Calculated properties

Calculations on orthorhombic ordered Si0.5Ge0.5 (Pmna) (+1.5% shear, axes [100] and [010]) with PW91 (remark: without LO-TO splitting) yield a highest zone-center phonon of 476 cm-1. When Si0.5Ge0.5 (diamond-type random alloy, Fd-3m) is measured, the highest zone-centre phonon is 490 cm⁻¹ (film, 300 K, Raman scattering).
With DFT (PBE), we obtain for YScSi2O7 (C2) (remark: doubtful) a hole mass (harmonic mean over directions) of 2.507 m_e.
With DFT (PBEsol), we obtain for CsPbI2Br perovskite (P4/mmm) an energy relative to the Pmmm structure of -10.91 meV/atom.
With rVV10, we obtain for tetragonal ZnSn3O4 (P4mm) a lowest optical phonon at the zone centre (negative if imaginary) of 29.29 cm⁻¹.
Calculations on rhombohedral PbZnSiS4 (R3m) (-1.5% biaxial strain in (0001), no Poisson relaxation) with PBE+D3(BJ) yield a calculated band gap of 0.00 eV.
With DFT (PBEsol), we obtain for ZnHfO3 (R3c) a volume of 11.4 Å³/atom.
Calculations on K4CdP2 (R-3m) (+3% uniaxial strain along [0001], other dimensions held) with revPBE+D3(BJ) yield an energy relative to the unstrained cell of 3.691 meV/atom and a uniaxial stress, positive in tension of 1.183 GPa.
Calculations on monoclinic Ni3Al4 (C2/m) (uniaxial strain ε = -0.8% along [100]) with DFT (PBEsol) yield a density of states within about 0.2 eV of the Fermi level of 0.488 states/eV per atom, an energy relative to the unstrained cell of 0.057 meV/atom and a uniaxial stress, positive in tension of -0.259 GPa.
With DFT (PBE), we obtain for tetragonal Pb2SbBr (P4/mmm) (remark: without LO-TO splitting) a highest zone-center phonon of 99 cm-1.
Calculations on tetragonal MnFe2Al (I4/mmm) (+2% biaxial strain in (100), no Poisson relaxation) with WC yield a largest spin moment on one atom of 2.220 μB.
Calculations on ZrCrN2 (P4/mmm) (+1.5% biaxial strain in the (001) plane) with DFT (PBE) yield a volume of 11.2 Å³/atom.
With GFN1-xTB (tight binding), we obtain for orthorhombic WMo2ReS8 (Pmm2) (uniaxial strain ε = +0.75% along [001]) (remark: doubtful: the average over energy may be far from the value at the Fermi level itself, and can even change the other way) a density of states within about 0.4 eV of the Fermi level of 0.232 states/eV per atom.
Calculations on Ba4PbSn5O15 (P4/mmm) (+6.75% shear strain between [100] and [001]) with PET-OMat-S+D3(BJ) (machine-learned potential) yield an energy relative to the unstrained cell of 17.96 meV/atom and a shear stress of 6.020 GPa.
Calculations on Mo2S3Te (P3m1) with r2SCAN meta-GGA (remark: doubtful: it includes the strain energy of another functional's geometry) yield a formation energy of -0.77 eV/atom.
Calculations on TiO (P63/mmc) with LDA (VWN) yield a density of states within about 0.2 eV of the Fermi level of 0.197 states/eV per atom and a mean Fermi velocity of 2.101 10⁵ m/s.
Calculations on MnPt2Co9 (P-3m1) with DFT (PBEsol) yield a formation energy of 0.02 eV/atom.